{"compound": "C₆H₈O₄", "space_group": "P1, no. 1", "system": "ε_biax = +3.6% in the (010) plane", "method": "rVV10", "cell volume per atom [Å³/atom]": 8.9, "experiment": "unstrained C6H8O4 (P1): volume = 9.21 Å³/atom (293 K, diffraction)"}